Formula & Symmetry & System & measured & Theory & Remark & Result \\
\hline
W6Mo & C2/m & (1 0 0) surface plane, t_film = 9.0 Å & - & PBEsol & - & density of states N(E) averaged over approximately E_F ± 0.2 eV 0.738 states/eV per atom \\
Fe3AlGe & R-3m & (10-11) surface plane, t_film = 16.8 Å & - & HISS & - & theoretical energy gap 0.00 eV \\
Pd20Te7 & R-3 & Cu(Pd) (site 3 of 4), 1 of 20 replaced & - & BEEF-vdW & - & density of states N(E) averaged over approximately E_F ± 0.4 eV 0.441 states/eV per atom \\
Ba4Mg3Ag & P4/mmm & (1 1 0) surface plane, t_film = 14.8 Å & - & PBEsol & - & surface formation energy 0.47 J m-2 \\
TaNbWRu & F-43m & - & - & r2SCAN+SOC & doubtful: it includes the strain energy of another functional's geometry & E_f -0.25 eV per atom \\
ScCoH3 & Cmcm & (1 0 0) surface plane, t_film = 5.2 Å & - & HSE06 & doubtful & electron work function 2.59 eV \\
La2NiTiO6 & P21/c & - & ordered moment = 2.05 μB (for Ni, 1.5 K, neutron powder diffraction) & WC & - & maximum spin magnetic moment on a single atom 1.539 μB \\
Mg3Zn3S4Te2 & P3m1 & - & - & MS2 & - & theoretical width of the largest electronic gap close to E_F 0.577 eV; theoretical energy gap between occupied and unoccupied states 0.577 eV \\
CaF2-type cobalt disilicide & - & Ga(Co), 1 of 8 replaced & - & r2SCAN & - & substitution energy E_sub 2.28 eV \\
TaCo4Al5 & P4/mmm & (110) surface, 6.0 Å film & - & HSE06 & - & theoretical energy gap 0.00 eV \\
trichromium dicarbide & Cmcm & (1 1 0) surface plane, t_film = 8.0 Å & - & HSE06 & doubtful: it includes the strain energy of another functional's geometry & surface formation energy 3.05 J m-2 \\
orthorhombic silicon diarsenide & - & two-dimensional crystal, layer number N = 1 & - & HSE06+D3 & - & theoretical energy gap 2.11 eV \\
HfNbSn & I4/mmm & (1 0 0) surface plane, t_film = 8.0 Å & - & PBEsol & - & density of states N(E) averaged over approximately E_F ± 0.2 eV 1.227 states/eV per atom \\
CsLaTe2 & R3m & (11-20) surface plane, t_film = 11.7 Å & - & HISS & - & VBM depth below vacuum 4.69 eV \\
ZnN2O6 & Pa-3 & V(Zn)^×, 36-atom supercell, referenced to the pure elements & - & PBEsol & - & formation enthalpy 5.40 eV \\
MgGdAg & P-62m & (10-10) surface, 6.6 Å film & - & r2SCAN & not the ground state; doubtful: the result may have an error that comes from the set-up or the analysis & maximum spin magnetic moment on a single atom 7.552 μB \\